First-principles data

Task: estimate the GFN1-xTB (tight binding) result for Sn4PbGe3 [Pm] (remark: without LO-TO splitting).
Answer: highest Γ-point phonon frequency 257 1/cm

Task: estimate the PBEsol result for Fe$_3$CoPd$_3$ [Cm] (keeping the Fe$_3$CoNi$_3$ lattice).
Answer: near-Fermi-level density of states (DOS, window half-width ≈ 0.2 eV) 1.199 states/eV per atom, spin polarization near E$_F$ -0.55 % and maximum local spin moment 2.354 μ_B

Task: estimate the PBEsol result for HfTiO$_4$ [Pmc2$_1$].
Answer: lattice parameter a 3.849 angstrom, lattice parameter b 9.296 angstrom, unit-cell parameter c 6.130 angstrom, mass density 4.396 g/cm^3 and mean nearest-neighbor separation 1.891 angstrom
In the lab, HfTiO4 (Pbcn) shows a density of 7.21 g/cm³.

Task: estimate the PBE result for a 2D sheet of HfSnSSe$_3$ (biaxially strained in plane by +1.5%) (remark: doubtful).
Answer: E$_{vac}$ − E$_{CBM}$ 5.8 eV

Task: estimate the PBEsol result for SrTiO3 [R3m].
Answer: lowest ω$_{opt}$(Γ) (< 0 if imaginary) 77.18 1/cm

Task: estimate the PET-OMat-S+D3(BJ) (machine-learned potential) result for AsI$_3$ [P6$_3$].
Answer: volume 39 Å3/atom
Experiment gives AsI3 (R-3) a volume of 40.19 Å³/atom (diffraction).

Q: What does PBEsol give for HfTi$_3$O$_8$ [C2/m] (under uniaxial strain of +1.5% in the [010] direction)?
A: The lattice parameter a is 9.223 angstrom, the lattice parameter b is 6.119 angstrom, the unit-cell parameter c is 4.630 angstrom, the mass density is 5.721 g/cm^3, the mean nearest-neighbor separation is 1.968 angstrom and the min. Hf–1NN distance is 2.055 angstrom.

Task: estimate the rev-vdW-DF2 result for MgGeO$_2$ [Cmc2$_1$] (+1.5% uniaxial deformation along [010], cell otherwise fixed).
Answer: hole conductivity effective mass (directional harmonic mean) 1.002 m0, E(ε) − E(0) 0.601 meV/atom and applied uniaxial stress (σ > 0 for tension) 1.379 GPa